Simulation summary

Sr2CoTaO6 (Fm-3m, no. 225) | r²SCAN+U | volume 11.7 Å³ per atom
LiMnPdF6 (P42nm, no. 102) | r²SCAN | volume 12.1 Å³ per atom
monoclinic praseodymium orthoniobate | GGA-PBEsol | volume 13.4 Å³ per atom
NaMo2F6 (Cmme, no. 67) | r²SCAN+U | volume 17.4 Å³ per atom
TlYI4 (C2/c) | r²SCAN | volume 46.6 Å³ per atom
LaLu2Pt2 (Pnma, no. 62) | GGA-PBEsol | volume 24.7 Å³ per atom
LiCdRe3N6 (R3, no. 146) | GGA-PBE | volume 11.3 Å³ per atom
Mn6WO12 (R-3, no. 148) | r²SCAN+U | volume 10.9 Å³ per atom
MgFeMo2O8 (P2, no. 3) | r²SCAN+U | volume 11.0 Å³ per atom
La2ThSnS3 (Cc) | r²SCAN+rVV10 | volume 25.3 Å³ per atom
Li5ReO6 (C2/m) | GGA-PBE | volume 8.9 Å³ per atom [measured: volume = 8.70 Å³/atom (diffraction)]
LiMnCl3 (C2/m, no. 12) | r²SCAN+U | volume 21.4 Å³ per atom
BiCdO3 (R3) | r²SCAN+D4 | volume 14.3 Å³ per atom
RbPt4Tl (Cmmm, no. 65) | r²SCAN | volume 22.5 Å³ per atom
Ba2Er2Se3S2 (Cmc21, no. 36) | GGA-PBE | volume 29.4 Å³ per atom
symclosene (C2/c, no. 15) | r²SCAN+D4 | volume 15.7 Å³ per atom